1. rhombohedral bismuth telluride (space group R-3m), +1.6% uniaxial strain along [0001]: HISS computed VBM–CBM gap 1.07 eV [experiment: unstrained Bi2Te3 (R-3m): band gap 0.15 eV (300 K)]
2. SnHf3 (space group Pm-3m): HSE06 enthalpy of formation -0.25 eV/atom
3. In2AuAg3Ba3 (space group Cm): r2SCAN mean atomic volume 30.3 Å3/atom
4. AlCu2BSe4 (space group I-4): OFR2 hole effective mass mh* harmonically averaged over directions 0.441 mₑ
5. Co6IrCu2Ru6 (space group Cm), -0.8% uniaxial strain along [001]: PET-OMat-S (machine-learned potential) (remark: not the ground state) mean atomic volume 12.5 Å3/atom
6. Hf2Ge (space group I4/mcm): vdW-DF3-opt1 D(E) averaged from about 0.2 eV below to about 0.2 eV above EF 0.405 states/eV per atom
7. AuNa3Te2 (space group I4_132), +3.6% uniaxial strain along [111]: PBEsol mean atomic volume 30.3 Å3/atom
8. ordered InOCl0.5Br0.5 (space group Pmm2): rev-vdW-DF2 mean atomic volume 20.8 Å3/atom
9. AgAlO2 (space group P63/mmc), +6.75% shear strain between [0001] and [11-20]: MACE-MPA-0 (machine-learned potential) strain energy per atom 5.203 meV atom⁻¹, shear stress τ 2.133 GPa
10. As3N5 (space group C2/c), at 15 GPa: HSE06 computed VBM–CBM gap 3.03 eV
11. Cs2CdPbO4 (space group P1): PBEsol average electron effective mass 0.34 mₑ
12. C12H8N2O4 (space group P-1), at 2 GPa: HSE06+D3 mean atomic volume 8.6 Å3/atom [experiment: C12H8N2O4 (P-1) at ambient pressure: volume 9.78 Å³/atom (298 K, diffraction)]
13. Fe13Ge3 (space group Pm-3m), +3% uniaxial strain along [111], other dimensions held: PBEsol magnetization M 1.61 Bohr magnetons per atom
14. AuSr2AsO6 (space group C2/m), +0.75% biaxial strain in the (010) plane: PBEsol (remark: doubtful) hole effective mass mh* harmonically averaged over directions 3.069 mₑ
15. NiRuMoW (space group Pmm2), -0.8% uniaxial strain along [010]: AM05 mean atomic volume 13.6 Å3/atom
16. Al2Mo2Ti (space group P4/mbm), -3.6% biaxial strain in the (110) plane, other dimensions held: PET-OMat-S (machine-learned potential) strain energy per atom 55.17 meV atom⁻¹, mean biaxial stress (tension positive) -16.88 GPa
17. ordered Li0.5Na0.5IrO3 (space group R3): mBEEF D(E) averaged from about 0.2 eV below to about 0.2 eV above EF 0.544 states/eV per atom
18. lead zirconate (PbZrO3) (space group P2_1/m): r2SCAN computed smallest direct gap 3.471 eV
19. Al2MoSbO8 (space group Cmmm): HSE06 (remark: not the ground state) computed VBM–CBM gap 2.48 eV
20. ordered PtS0.2Se1.6Te0.2 (space group P3m1): r²SCAN+D3(BJ) (remark: doubtful) c-axis length 26.00 Å
21. Au2Ta (space group Immm): HSE06 enthalpy of formation -0.05 eV/atom
22. Cr2Mn3Al (space group P4/mmm), at 5 GPa: PBEsol mean atomic volume 10.9 Å3/atom
23. SrCaSn2O6 (space group P4/mmm): DD-PBE0 computed VBM–CBM gap 3.86 eV
24. Mn2CoS2O4 (space group Cm), +0.8% uniaxial strain along [010]: r²SCAN+rVV10 D(E) averaged from about 0.2 eV below to about 0.2 eV above EF 0.267 states/eV per atom, largest single-site spin moment (m_max) 2.752 μ_B, strain energy per atom 0.586 meV atom⁻¹, σ (uniaxial, tension positive) 1.316 GPa
25. MnCaF6 (space group P312): WC magnetization M 0.38 Bohr magnetons per atom
26. ZrGd3O (space group P-4m2): PBEsol B0 79 GPa
27. TiLa3O4Cl5 (space group Pnma), -2% biaxial strain in the (100) plane: r²SCAN+D3(BJ) computed smallest direct gap 4.006 eV
28. Mo2Ti4W2Ta (space group C2/m): r2SCAN D(E) averaged from about 0.2 eV below to about 0.2 eV above EF 1.112 states/eV per atom
29. AlCuMgTe3 (space group Cm): HSE06 Debye temperature (elastic) 221.3 K
30. Al2Li3La (space group P6/mmm), -0.5% uniaxial strain along [11-20]: PBEsol (remark: doubtful: the cells may differ in a second way, such as a distortion that only some of them made, so their differences needn't come from the stated change) D(E) averaged from about 0.2 eV below to about 0.2 eV above EF 0.743 states/eV per atom
31. VSeTe (space group P3m1): rVV10 D(E) averaged from about 0.2 eV below to about 0.2 eV above EF 0.842 states/eV per atom, mean Fermi velocity ⟨vF⟩ 1.601 10⁵ m/s, near-EF spin polarization 71.37 %, largest single-site spin moment (m_max) 1.204 μ_B
32. RhCrMo2N (space group P4/mmm): LDA magnetization M 0.10 Bohr magnetons per atom